DFT results

At the SevenNet-0 (machine-learned potential) level, Sc₉B₃InSn₂ in P3̄m1, #164 shows a polycrystalline transverse sound velocity of 1.841 km/s and a θD from the mean sound velocity of 227.3 K.

According to r²SCAN, HfZrCoNi₃Si₄ in P2, #3 has a magnetic moment per atom of 0.1 μB/atom.

In experiments on WMoS2Se2 (alloy, P63/mmc), the optical gap is 1.74 eV (nanostructure, UV-Vis absorbance). At the SCAN level, WMoS₂Se₂ in P3m1, #156 shows a calculated largest energy gap near the Fermi level of 0.862 eV and a calculated occupied-unoccupied gap of 0.862 eV.

According to GGA-PBEsol, Nb₆AsP₅ in Imm2, #44 has a calculated band gap of 0.0 eV.

At the HSEsol level, the (112̄0) facet of GaAlSbAs in R3m, #160 (8.3 Å film) shows an E_vac − E_CBM of 3.9 eV.

According to r²SCAN, the (010) facet of YCoC₂ in Amm2, #38 (6.8 Å film) (remark: doubtful) has a DOS within ~0.2 eV of EF of 0.336 states/eV per atom.

According to rev-vdW-DF2, Re substituting for W in ZrWS₃Se in P3m1, #156 (1 in 4) (remark: doubtful: the average over energy may be far from the value at the Fermi level itself, and can even change the other way) has a DOS within ~0.4 eV of EF of 0.301 states/eV per atom.

At the rev-vdW-DF2 level, a sheet of InGaS2 in R3m (3 layers) shows an effective mass of electrons of 0.21 m₀.

At the r²SCAN level, a neutral Sc monovacancy in Y₂Sc₂InN₅ in R3̄m, #166 (30-atom cell) (remark: doubtful: the moment doesn't fit the electron count, so bands are partly filled on this k-mesh) shows a total magnetic moment per cell of 2.413 μ_B and a maximum site-projected spin moment of 0.296 μ_B.

According to MACE-MPA-0 (machine-learned potential), Sb substituting for Si in ordered Ge₀.₇₅Si₀.₂₅ in R3m, #160 (1 in 7) has a substitution energy E_sub of 0.3 eV.

According to GGA-PBE, the (010) facet of Pb₆SSe₂Te₃ in C2/m, #12 (13.2 Å film) has an E_vac − E_VBM of 4.7 eV.

At the GGA-PBEsol level, the (110) facet of TiNbGe₄ in F222, #22 (8.6 Å film) shows a work function Φ of 4.1 eV.

At the GGA-PBE level, the (111) facet of LuPd₃ in Pm3̄m, #221 (4.6 Å film) (remark: doubtful: it includes the strain energy of another functional's geometry) shows a surface energy per unit area of 1.4 J/m2.

According to GGA-PBEsol, ScIn₂AlO₆ in R3, #146 has an isotropic shear modulus μ (Hill approximation) of 85.90 GPa, a Young's modulus (Voigt–Reuss–Hill average) of 222.5 GPa, a single-crystal elastic constant C11 of 330.8 GPa, a single-crystal elastic constant C12 of 153.2 GPa, a single-crystal elastic constant C13 of 111.0 GPa and a single-crystal elastic constant C33 of 247.8 GPa.

At the GGA-PBE level, the (111) facet of W in Im3̄m, #229 (15.6 Å film) shows a total DOS at the Fermi energy of 0.428 states/eV per atom.

As measured, Sb2Se2Te (R3m) has a = 4.112, c = 29.495 Å (diffraction). At the r2SCAN+D3(BJ) level, Sb₂Se₂Te in R3m, #160 shows an a of 4.110 angstrom, a c lattice constant of 29.52 angstrom, a theoretical density of 6.102 g cm⁻³, an average distance from each atom to its closest neighbor of 2.903 angstrom and an average interlayer spacing of 9.841 angstrom.

According to GGA-PBEsol, O substituting for N in w-InN (1 in 18) has a substitution energy E_sub of -2.4 eV.

At the GGA-PBE level, the (100) facet of ordered In₀.₄Ga₀.₆As in Imm2, #44 (4.2 Å film) shows an E_vac − E_CBM of 3.7 eV.

At the GGA-PBEsol level, the (001) facet of Cr₂TiS₄ in C2/m, #12 (15.8 Å film) shows a DOS within ~0.2 eV of EF of 0.638 states/eV per atom, a degree of spin polarisation around EF of 21.83 % and a maximum site-projected spin moment of 2.397 μ_B.

According to HSE06, HfSn₄S₁₀ in C2/m, #12 has a calculated band gap of 1.6 eV.

According to GGA-PBEsol, the (112̄0) facet of AuCuSnBi in P3m1, #156 (8.7 Å film) has a work function Φ of 4.5 eV.

At the LDA level, the (010) facet of sinoite (Si₂N₂O) (8.2 Å film) shows an E_vac − E_VBM of 6.8 eV.

At the r2SCAN+rVV10 level, the (010) facet of TiAlAs in Fdd2, #43 (6.7 Å film) (remark: doubtful: it includes the strain energy of another functional's geometry) shows a surface energy per unit area of 1.8 J/m2.

At the GGA-PBEsol level, the (100) facet of ordered PdGe₀.₅Si₀.₅ in P2₁, #4 (14.8 Å film) shows a DOS within ~0.2 eV of EF of 0.377 states/eV per atom.

According to PBE+D3(BJ), a neutral Te vacancy in PtTe2 in P-3m1 (27-atom cell, Pt-rich) has a ΔEf of 1.7 eV.

According to GGA-PBE, the (100) facet of WRuO₄ in P4̄2₁m, #113 (7.1 Å film) (remark: doubtful: it includes the strain energy of another functional's geometry) has a surface energy per unit area of 1.2 J/m2.

At the GGA-PBEsol level, Sn substituting for Sb in CsHgSb in P63/mmc (25% Sn) (remark: doubtful) shows a total magnetic moment per cell of 0.418 μ_B and a maximum site-projected spin moment of 0.124 μ_B.

According to GGA-PBEsol, CdGePAs in R3m, #160 has a DOS within ~0.2 eV of EF of 0.198 states/eV per atom.

According to SevenNet-l3i5+D3(BJ) (machine-learned potential), Sb substituting for Se in marcasite-type FeSe₂ in Pnnm, #58 (1 in 16) has a substitution energy E_sub of 0.4 eV.

According to GGA-PBEsol, Cd₂HfSnO₆ in Cm, #8 has an effective mass of electrons of 0.27 m₀.

In experiments on MgLaGa (P-62m), the volume is 25.56 Å³/atom (diffraction). At the PET-OMat-S (machine-learned potential) level, MgLaGa in P6̄2m, #189 shows a mean atomic volume of 26 Å3/atom.

At the r²SCAN level, Co substituting for Ag in AgI in F4̄3m, #216 (1 in 16) shows an a of 6.548 angstrom, a mean distance between the dopant and its 4 nearest neighbours of 2.627 angstrom and a volume change per atom of -1.297 %.